Calculated properties

crystal & space group & system & functional & remark & result & experiment \\
\hline
La6In2N & - & (111) film, about 12 Å thick (on the ordered crystal's own axes), with Tl for the outermost In & DFT-HSE06 & - & theoretical bandgap energy 0.00 eV & - \\
melilite-type Sr$_{2}$ZnGe$_{2}$OS$_{6}$ & - & - & DFT-HSE06 & - & elastic modulus C$_{44}$ 19.69 GPa; polycrystalline Poisson's ratio ν (Hill average) 0.282; longitudinal wave velocity of the polycrystalline aggregate 4.706 km/s; isotropic aggregate V$_{S}$ 2.594 km/s; θ$_{D}$^el 301.6 K & - \\
B27-TiB & - & substitutional oxygen impurity at the boron site, 1 out of 16 & DFT-HSE06 & - & substitution energy E$_{sub}$ -1.09 eV & - \\
La2ScTaO7 & Imma & Sn substituting for Sc, 1 in 4 & DFT-r2SCAN & - & unit-cell parameter a 7.516 Å; cell parameter along the b axis 7.604 Å; c-axis length 10.66 Å; average of the 6 shortest interatomic distances from the doping site 2.088 Å; change in cell volume per atom 0.198 % & - \\
ordered LiTe$_{0.5}$S$_{1.5}$(001) surface & P2$_{1}$/c & 3.8 Å slab & DFT-r2SCAN & - & ionization potential (IP) 6.06 eV & - \\
Ta$_{7}$Mo & I4/mmm & - & DFT-r2SCAN & - & DOS within ~0.2 eV of E$_{F}$ 1.148 states/eV per atom & - \\
Cs$_{2}$Pb$_{2}$STe$_{2}$ & C2/m & - & GAM & - & electron band mass 0.68 m₀ & - \\
Ru$_{5}$Pt$_{7}$ & Cm & - & HSE12 & - & DOS within ~0.4 eV of E$_{F}$ 0.638 states/eV per atom & - \\
TiPdZnAl & F-43m & neutral aluminum-site vacancy, relative to the pure elements, supercell of 32 atoms & DFT-HSE06 & doubtful: it includes the strain energy of another functional's geometry & formation energy E$_{f}$ 1.40 eV & - \\
In$_{3}$Al$_{4}$N$_{7}$ & Imm2 & neutral nitrogen-site vacancy (next to 3 Al and 1 In), 28-site supercell & DFT-r2SCAN & - & average displacement of first-nearest-neighbor atoms away from the defect site 0.016 Å; largest displacement magnitude among host-lattice atoms 0.245 Å & - \\
CaV2O5 & Pmmn & - & DFT-r2SCAN & - & unit-cell parameter a 3.571 Å; cell parameter along the b axis 11.31 Å; c-axis length 4.928 Å & a = 3.6 Å (X-ray diffraction, on the paper's own axes) \\
NbCo2 & P63/mmc & (10-10) surface, 8.2 Å film & DFT-r2SCAN & doubtful & surface energy 2.59 J/m^2 & - \\
VMoS$_{3}$Se & Cm & - & rev-vdW-DF2 & - & net magnetic moment μ 0.11 μ_B/atom & - \\
vacancy-ordered double perovskite Cs$_{2}$ZrCl$_{6}$(110) surface & - & 14.6 Å slab & DFT-PBEsol & - & electron affinity (EA) 3.61 eV & - \\
MgCdTe2 & Pmc21 & - & DFT-HSE06 & - & theoretical minimum direct band gap 2.358 eV & - \\
Th$_{2}$Al$_{2}$C$_{3}$(010) surface & Pnnm & 11.5 Å slab & r2SCAN+SOC & - & vacuum work function 2.98 eV & - \\